Task: estimate the HSE06+D3 result for orthorhombic praseodymium scandium oxide (remark: of the electrons alone, at long wavelengths).
Answer: real part of the refractive index 2.07 and linear birefringence 0.0464
As measured, PrScO3 (Pnma) has a refractive index of 2.15 (film, at 400 nm, ellipsometry).